DFT results

- Sb2Te2Se [Immm]: DFT-PBEsol (remark: without LO-TO splitting) top zone-centre optical mode 152 cm^-1; vs experiment: Sb2Te2Se (rhombohedral tetradymite-type, R-3m): highest zone-centre phonon = 168 cm⁻¹ (300 K, polarised micro-Raman)
- K3CuC4N4 [R3c]: DFT-PBEsol (remark: without LO-TO splitting) top zone-centre optical mode 2100 cm^-1; vs experiment: highest zone-centre phonon = 2094 cm⁻¹ (polarized infrared spectroscopy)
- BSe [R-3m], +1.6% biaxial strain in the (0001) plane: r2SCAN+D3(BJ) (remark: without LO-TO splitting) top zone-centre optical mode 1039 cm^-1
- PbAg2S2 [P-3m1], on the lattice of BaAg2S2: DFT-PBEsol (remark: without LO-TO splitting) top zone-centre optical mode 226 cm^-1
- HfTa2NbC4 [Pmm2]: PET-OMAD-S (machine-learned potential) (remark: without LO-TO splitting) top zone-centre optical mode 673 cm^-1
- Cs2Hg3Ti2S8 [P-1]: DFT-r2SCAN (remark: without LO-TO splitting) top zone-centre optical mode 442 cm^-1
- Mg2LuZn4 [I4/mmm]: PET-OMAD-S (machine-learned potential) (remark: without LO-TO splitting) top zone-centre optical mode 400 cm^-1
- PCl2Br [P1]: r2SCAN+D3(BJ) (remark: without LO-TO splitting) top zone-centre optical mode 470 cm^-1